ZrNi2Si2 [I4/mmm], +2% biaxial strain in the (001) plane by vdW-DF -> mean density of states in a window of roughly ±0.2 eV centred on EF 0.536 states/eV per atom
η2-AlCu [C2/m], +2.25% biaxial strain in the (001) plane, other dimensions held by BLYP -> mean density of states in a window of roughly ±0.2 eV centred on EF 0.229 states/eV per atom, E(ε) − E(0) 10.57 meV per atom, average in-plane stress (tensile positive) 4.803 GPa
C2OPZr4 [No. 166] by LDA -> mean density of states in a window of roughly ±0.2 eV centred on EF 0.339 states/eV per atom
NiPt [Pmma], at 9 GPa by r2SCAN -> mean density of states in a window of roughly ±0.2 eV centred on EF 0.909 states/eV per atom, ⟨vF⟩ 3.590 10⁵ m/s, spin polarization P close to the Fermi level -61.53 %, maximum site-projected spin moment 0.910 μB [observed: Ni0.5Pt0.5 (alloy, Fm-3m) at ambient pressure: ordered moment 0.28 μB (for Ni, magnetic diffuse neutron scattering)]
Nb2Se3 [No. 11], +2.4% (100) biaxial strain by GFN1-xTB (tight binding) -> mean density of states in a window of roughly ±0.2 eV centred on EF 1.132 states/eV per atom, average in-plane stress (tensile positive) 2.681 GPa
HfTa [No. 221], -1.5% (001) biaxial strain by HSE06 -> mean density of states in a window of roughly ±0.2 eV centred on EF 1.578 states/eV per atom, ⟨vF⟩ 4.632 10⁵ m/s, average in-plane stress (tensile positive) 1.643 GPa
Ni2PtTi [No. 123] by LAK -> mean density of states in a window of roughly ±0.2 eV centred on EF 0.254 states/eV per atom, ⟨vF⟩ 2.805 10⁵ m/s
CPb6Si3 [No. 160] by r2SCAN -> mean density of states in a window of roughly ±0.2 eV centred on EF 0.219 states/eV per atom
CoTi2 [No. 139] by PBEsol -> mean density of states in a window of roughly ±0.2 eV centred on EF 0.884 states/eV per atom, ⟨vF⟩ 2.743 10⁵ m/s, spin polarization P close to the Fermi level 5.40 %, maximum site-projected spin moment 0.289 μB
Sc2Au2Ag3 [C2/m] by r2SCAN -> mean density of states in a window of roughly ±0.2 eV centred on EF 0.330 states/eV per atom
B2NbZr [No. 38] by SCAN -> mean density of states in a window of roughly ±0.2 eV centred on EF 0.345 states/eV per atom, ⟨vF⟩ 5.116 10⁵ m/s
beta-CNb2, applied [11-20]–[1-100] shear of +2.25% by LDA -> mean density of states in a window of roughly ±0.2 eV centred on EF 0.455 states/eV per atom
AlAu2Pd2 [No. 139] by WC -> mean density of states in a window of roughly ±0.2 eV centred on EF 0.294 states/eV per atom
CoCu4W [No. 216] by HSE06 -> mean density of states in a window of roughly ±0.2 eV centred on EF 0.325 states/eV per atom, spin polarization P close to the Fermi level -23.35 %, maximum site-projected spin moment 2.129 μB
Al4Au3GeLa2 [No. 115] by HSEsol+SOC -> mean density of states in a window of roughly ±0.2 eV centred on EF 0.310 states/eV per atom
WV4 [I4/m] by rev-vdW-DF2 -> mean density of states in a window of roughly ±0.2 eV centred on EF 1.425 states/eV per atom
CoGeIrSc [No. 216], at 5 gigapascals by PBEsol -> mean density of states in a window of roughly ±0.2 eV centred on EF 0.342 states/eV per atom, ⟨vF⟩ 4.170 10⁵ m/s, spin polarization P close to the Fermi level 79.33 %, maximum site-projected spin moment 0.938 μB
Al2Co3Cu [No. 156], at 4.5 gigapascals by LDA -> mean density of states in a window of roughly ±0.2 eV centred on EF 0.975 states/eV per atom, spin polarization P close to the Fermi level -16.49 %, maximum site-projected spin moment 0.992 μB
CoNiRu4Ta2 [No. 123] by HSE06 -> mean density of states in a window of roughly ±0.2 eV centred on EF 0.602 states/eV per atom
PdTe5 [C2/m], -2% biaxial strain in the (001) plane by rSCAN -> mean density of states in a window of roughly ±0.2 eV centred on EF 0.178 states/eV per atom
Ba2O6YZr [No. 12], at 10 gigapascals by PBEsol (remark: doubtful: the average over energy may be far from the value at the Fermi level itself, and can even change the other way) -> mean density of states in a window of roughly ±0.2 eV centred on EF 1.034 states/eV per atom
AgSbTe2 [No. 38] by OFR2 -> mean density of states in a window of roughly ±0.2 eV centred on EF 0.427 states/eV per atom, ⟨vF⟩ 6.026 10⁵ m/s, energy relative to the Cmmm phase -3.42 meV per atom
C4Nb2TaW [No. 160] by r2SCAN+rVV10 -> mean density of states in a window of roughly ±0.2 eV centred on EF 0.335 states/eV per atom
RhNi3Cu4 [I4/mmm] by r2SCAN -> mean density of states in a window of roughly ±0.2 eV centred on EF 1.176 states/eV per atom, spin polarization P close to the Fermi level -70.77 %, maximum site-projected spin moment 0.720 μB